Calculated properties

According to r2SCAN+D3(BJ), C8H16N2O8S2 (P-1) (at 4 GPa) has a unit cell dimension a of 5.097 angstrom, a lattice parameter b of 6.090 angstrom, a c-axis lattice parameter of 9.724 angstrom, a volumetric mass density of 1.953 g/cm^3, a mean nearest-neighbour (NN) spacing of 1.140 angstrom and a shortest center-to-vertex distance in the N coordination polyhedron of 1.023 angstrom. In experiments on C8H16N2O8S2 (P-1), a = 5.275, b = 6.651, c = 10.44 Å (single crystal, 295 K, single-crystal X-ray diffraction, on the paper's own axes).
According to r²SCAN, NbZrRuN2 (R3m, No. 160) (uniaxial strain ε = -2% along [0001]) has a unit cell dimension a of 3.150 angstrom, a c-axis lattice parameter of 21.54 angstrom, a volumetric mass density of 8.429 g/cm^3, a mean nearest-neighbour (NN) spacing of 2.139 angstrom, a shortest center-to-vertex distance in the Ru coordination polyhedron of 2.022 angstrom and a largest Ru–ligand distance in the first coordination shell of 2.022 angstrom.
At the r2SCAN+rVV10 level, Sn2TiS6 (P-31m, No. 162) shows a unit cell dimension a of 6.246 angstrom, a c-axis lattice parameter of 5.891 angstrom, a volumetric mass density of 3.984 g/cm^3 and a mean nearest-neighbour (NN) spacing of 2.491 angstrom.
According to r²SCAN, ordered Hf0.25Zr0.25Ti0.5NbGe (Amm2, No. 38) has a unit cell dimension a of 5.389 angstrom, a lattice parameter b of 5.400 angstrom, a c-axis lattice parameter of 14.62 angstrom, a volumetric mass density of 8.024 g/cm^3, a mean nearest-neighbour (NN) spacing of 2.700 angstrom and a shortest center-to-vertex distance in the Zr coordination polyhedron of 2.689 angstrom.
According to r²SCAN, Al2GaScO6 (P-3m1, No. 164) (uniaxial strain ε = +1.5% along [0001]) has a unit cell dimension a of 3.129 angstrom, a c-axis lattice parameter of 11.83 angstrom, a volumetric mass density of 4.379 g/cm^3, a mean nearest-neighbour (NN) spacing of 1.909 angstrom, a shortest center-to-vertex distance in the O coordination polyhedron of 1.807 angstrom and a largest O–ligand distance in the first coordination shell of 2.107 angstrom.
At the r2SCAN+D3(BJ) level, Al3B3N5P (Cm, No. 8) shows a unit cell dimension a of 14.13 angstrom, a lattice parameter b of 2.884 angstrom, a c-axis lattice parameter of 8.289 angstrom, a volumetric mass density of 2.442 g/cm^3, a mean nearest-neighbour (NN) spacing of 1.601 angstrom and a conventional-cell β of 120.4 °.
According to r²SCAN, CuAu (Pm-3m, No. 221) has a unit cell dimension a of 3.074 angstrom, a volumetric mass density of 14.89 g/cm^3, a mean nearest-neighbour (NN) spacing of 2.662 angstrom, a shortest center-to-vertex distance in the Au coordination polyhedron of 2.662 angstrom and a largest Au–ligand distance in the first coordination shell of 2.662 angstrom. As measured, CuAu (tetra-auricupride, P4/mmm) has a density of 15.03 g/cm³.
According to r²SCAN, ordered Mg0.25Zn0.75WO4 (C2, No. 5) has a unit cell dimension a of 9.366 angstrom, a lattice parameter b of 11.43 angstrom, a c-axis lattice parameter of 6.770 angstrom, a volumetric mass density of 7.614 g/cm^3, a mean nearest-neighbour (NN) spacing of 1.878 angstrom and a conventional-cell β of 133.2 °.
At the r²SCAN level, Fe3Ir (P63/mmc) (+3% biaxial strain in the (0001) plane) shows a unit cell dimension a of 5.217 angstrom, a c-axis lattice parameter of 3.909 angstrom, a volumetric mass density of 12.97 g/cm^3, a mean nearest-neighbour (NN) spacing of 2.443 angstrom, a shortest center-to-vertex distance in the Ir coordination polyhedron of 2.519 angstrom and a largest Ir–ligand distance in the first coordination shell of 2.610 angstrom.
At the r²SCAN level, RhNiV2 (Cmcm, No. 63) (uniaxial strain ε = +3% along [100]) shows a unit cell dimension a of 6.011 angstrom, a lattice parameter b of 6.380 angstrom, a c-axis lattice parameter of 5.304 angstrom, a volumetric mass density of 8.604 g/cm^3, a mean nearest-neighbour (NN) spacing of 2.495 angstrom and a shortest center-to-vertex distance in the V coordination polyhedron of 2.410 angstrom.
At the GGA-PBEsol level, ordered PbS0.1Se0.1Te0.8 (C2/m, No. 12) shows a unit cell dimension a of 31.94 angstrom, a lattice parameter b of 4.496 angstrom, a c-axis lattice parameter of 9.005 angstrom, a volumetric mass density of 8.310 g/cm^3, a mean nearest-neighbour (NN) spacing of 3.114 angstrom and a conventional-cell β of 98.11 °.
According to GGA-PBEsol, Sn2Co2Cu (Pmma, No. 51) (+0.8% equibiaxial strain in (100)) has a unit cell dimension a of 5.141 angstrom, a lattice parameter b of 4.098 angstrom, a c-axis lattice parameter of 7.134 angstrom, a volumetric mass density of 9.255 g/cm^3, a mean nearest-neighbour (NN) spacing of 2.538 angstrom and a shortest center-to-vertex distance in the Sn coordination polyhedron of 2.520 angstrom.